Calculated properties

ferrite (Fe) by revPBE -> mean atomic volume 11.7 Å³/atom [observed: volume 11.70 Å³/atom (8 K, diffraction)]
orthorhombic CsPbI2Br (Pmmm, orthorhombic), starting from the P21/m structure by PET-OMAD-S (machine-learned potential) -> mean atomic volume 43.7 Å³/atom [observed: CsPbI2Br (P21/m): volume 48.16 Å³/atom (295 K, diffraction)]